Computed values

BiI2S2Sb in Pmn21, #31, +0.5% uniaxial strain along [100] | PBE+D3(BJ) | lattice parameter along the a axis: 4.121 angstrom | cell parameter along the b axis: 8.432 angstrom | lattice parameter c: 10.16 angstrom | density: 6.103 g cm⁻³ | mean nearest-neighbour (NN) spacing: 2.772 angstrom | minimum distance from Bi to its nearest neighbors: 2.645 angstrom
FeSbV in F-43m, #216 | GGA-PBEsol | lattice parameter along the a axis: 5.722 angstrom | density: 8.102 g cm⁻³ | mean nearest-neighbour (NN) spacing: 2.478 angstrom [measured: a = 5.83 Å (half-Heusler)]
AlCu2O4Sc in P2/m, #10 | GGA-PBE | density: 4.679 g cm⁻³ | mean nearest-neighbour (NN) spacing: 1.897 angstrom | lattice parameter along the a axis: 5.349 angstrom | cell parameter along the b axis: 3.065 angstrom | lattice parameter c: 5.975 angstrom | β (conventional cell): 107.7 deg
CaGaGeH in P3m1, #156 | r2SCAN meta-GGA | atomic volume: 17.5 Å³/atom [measured: volume = 17.90 Å³/atom (diffraction)]